Computed values

| Formula | Space group | Theory | Remark | Result | observed |
|---|---|---|---|---|---|
| Sc4Nb2Ga3C3 | C2/c | r2SCAN | - | average Bader volume of Sc 10.8 Å^3; average Bader volume of Nb 14.2 Å^3; average Bader volume of Ga 25.2 Å^3; average Bader volume of C 14.9 Å^3 | - |
| Mg2Pd5Bi | I4/mmm | r2SCAN | - | product of resistivity and electron mean free path along the least favourable axis 15.4 ×10⁻¹⁶ Ω m² | - |
| C12H8Br2S | Pc | HSE06 | - | calculated lowest direct bandgap 3.10 eV; calculated band gap with SOC 3.07 eV | - |
| Tm2CdGe2 | P4/mbm | r2SCAN | - | Tm 5d electron count per atom (filled states) 2.3; occupied Tm 5d band center relative to the Fermi level -2.58 eV; Cd 4d electron count per atom (filled states) 9.9; occupied Cd 4d band center relative to the Fermi level -9.32 eV; Ge 4s electron count per atom (filled states) 1.3; occupied Ge 4s band center relative to the Fermi level -9.14 eV | - |
| La2AgIn3 | Cm | r2SCAN | metallic, and in good metals electrons carry most of the heat | electronic part of the thermal conductivity at 300 K derived from the electrical resistivity via the W–F law 8.4 W/(m K); bulk modulus divided by modulus of rigidity 1.79; longitudinal sound velocity 3.73 km s⁻¹; transverse sound velocity 2.11 km s⁻¹; Debye-averaged speed of sound 2.35 km s⁻¹; θD 232 K; minimum lattice thermal conductivity κ_min 0.49 W/(m K) | - |
| YAu8In2 | C2/m | r2SCAN | - | imaginary part of the interband dielectric function at 3 eV 9.4; imaginary part of the interband dielectric function at 5 eV 5.4 | - |
| Cs2NaYbI6 | Fm-3m | r2SCAN+rVV10 | - | Cs 5p electron count per atom (filled states) 6.0; occupied Cs 5p band center relative to the Fermi level -7.49 eV; Yb 5d electron count per atom (filled states) 2.1; Yb 4f electron count per atom (filled states) 13.3; occupied Yb 4f band center relative to the Fermi level -1.53 eV; I 5p electron count per atom (filled states) 5.5 | - |
| D019 MgCd3 | P6_3/mmc | r2SCAN | - | average volume per atom 21 Å³ per atom | volume 21.22 Å³/atom (diffraction) |